Task: estimate the DFT-HSE06 result for CsCl-type RhAl (biaxially strained by +1.5% in the (001) plane).
Answer: calculated band gap Eg 0.00 eV

Task: estimate the DFT-PBEsol result for Nb4Ni3Rh5 (Pm).
Answer: calculated band gap Eg 0.00 eV

Q: What does DFT-HSE06 give for HfZr3Sb2P2 (P3m1) (-1% biaxial strain in the (10-10) plane)?
A: The calculated band gap Eg is 0.00 eV.

Task: estimate the DFT-PBEsol result for Cu2HPSe4 (P1).
Answer: calculated band gap Eg 0.44 eV

Q: What does HSE06+D3 give for C12H12N2S2 (P-1) (at 3 GPa)?
A: The calculated band gap Eg is 3.18 eV.

Task: estimate the TASK result for NaAgBaFeV2O8 (P3m1) (+2% (0001) biaxial strain, out-of-plane dimension fixed) (remark: doubtful: a missing or small moment may come from starting with too little spin, or none).
Answer: calculated band gap Eg 1.47 eV

Q: What does DFT (LDA) give for Sc3CoZn2 (P4/mmm)?
A: The calculated band gap Eg is 0.00 eV.

Task: estimate the DFT-r2SCAN result for CsCl-type AlFe (remark: doubtful: it relaxed to a cell whose proportions differ from the given one's by over 8%).
Answer: calculated band gap Eg 0.00 eV
Measurements on it find a band gap of 0 eV (metallic, no gap).

Task: estimate the MS1 result for ordered CsInAs0.75P0.25 (P1).
Answer: calculated band gap Eg 0.68 eV

Q: What does DFT-r2SCAN give for Y5Cu4Ga (P4/mmm) (uniaxially strained by -2.4% along [001])?
A: The calculated band gap Eg is 0.00 eV.

Q: What does PBEsol+DMFT give for Ni5CuAl4 (P4/mmm)?
A: The calculated band gap Eg is 0.00 eV.

Q: What does DFT-PBEsol give for Hf6NiPt (Pm-3) (in the Nb6NiPt lattice)?
A: The calculated band gap Eg is 0.00 eV.

Q: What does MVS give for NaGdSe2 (R-3m)?
A: The calculated band gap Eg is 2.23 eV.

Task: estimate the HSEsol result for AuCu (Pm-3m) (biaxially strained by +2.4% in the (001) plane).
Answer: calculated band gap Eg 0.00 eV

Task: estimate the HSEsol result for a 2D sheet of ordered W0.5Mo0.5S2.
Answer: calculated band gap Eg 2.18 eV

Q: What does DFT-r2SCAN give for a 2D sheet of WPtSe2Te2?
A: The calculated band gap Eg is 0.00 eV.